DFT results

Q: What does RS-DDH+SOC give for trigonal Hf$_{3}$Pt$_{2}$SSe$_{9}$ (space group No. 156)?
A: The theoretical direct band gap is 1.385 eV.

Q: What does hybrid DFT (HSE06) give for tetragonal ordered AlP$_{0.25}$As$_{0.75}$ (space group No. 121)?
A: The theoretical direct band gap is 2.137 eV.

Task: estimate the DFT (PBEsol) result for monoclinic ordered Mg$_{0.75}$Zn$_{0.25}$O (space group No. 12).
Answer: theoretical direct band gap 3.629 eV

Q: What does hybrid DFT (HSE06) give for rhombohedral strontium telluride (SrTe) (space group No. 160)?
A: The theoretical direct band gap is 3.153 eV.
As measured, SrTe (Fm-3m) has a smallest direct gap of 3.6 eV (optical spectroscopy).

Q: What does DFT (PBEsol) give for Li5NbO5 (space group C2/m)?
A: The theoretical direct band gap is 3.225 eV.

Q: What does DFT (PBEsol) give for monoclinic Ba$_{4}$AsSe$_{2}$F (space group No. 10)?
A: The theoretical direct band gap is 0.559 eV.

Q: What does HISS+SOC give for rhombohedral ordered In$_{0.375}$Ga$_{0.375}$Al$_{0.25}$As (space group No. 160)?
A: The theoretical direct band gap is 0.997 eV.

Task: estimate the HSE06+D3(BJ) result for rhombohedral Te$_{2}$Se (space group No. 160) (under biaxial strain of -1% in the (0001) plane).
Answer: theoretical direct band gap 1.007 eV

Q: What does r2SCAN+D3(BJ) give for orthorhombic TeSe$_{3}$O$_{8}$ (space group No. 40) (-2% strain applied along the [010] axis)?
A: The theoretical direct band gap is 3.858 eV.

Q: What does DFT (r2SCAN) give for monoclinic silicon dioxide (SiO$_{2}$) (space group No. 14) (under biaxial strain of -2.4% in the (001) plane)?
A: The theoretical direct band gap is 6.421 eV.
As measured, unstrained SiO2 (P42/mnm) has an optical gap of 8.75 eV (single crystal, 290 K, optical absorption threshold).

Q: What does hybrid DFT (HSE06) give for trigonal Be$_{3}$Hg$_{2}$ZnSe$_{6}$ (space group No. 156) (at the lattice parameters of Be$_{3}$Hg$_{2}$ZnS$_{6}$)?
A: The theoretical direct band gap is 1.006 eV.

Task: estimate the hybrid DFT (HSE06) result for monoclinic magnesium orthotitanate (Mg$_{2}$TiO$_{4}$) (space group No. 12) (at the lattice parameters of Mg$_{2}$HfO$_{4}$).
Answer: theoretical direct band gap 4.213 eV

Task: estimate the DFT (PBEsol) result for tetragonal MgBeGe$_{2}$P$_{4}$ (space group No. 82) (under biaxial strain of -2.4% in the (001) plane).
Answer: theoretical direct band gap 1.228 eV

Q: What does r2SCANh give for tetragonal indium monoxide (InO) (space group No. 139)?
A: The theoretical direct band gap is 1.643 eV.

Q: What does hybrid DFT (HSE06) give for AlGaAsSb (space group Cc)?
A: The theoretical direct band gap is 1.679 eV.

Q: What does DD-r2SCANH give for orthorhombic ordered BeTe$_{0.25}$Se$_{0.75}$ (space group No. 38)?
A: The theoretical direct band gap is 4.033 eV.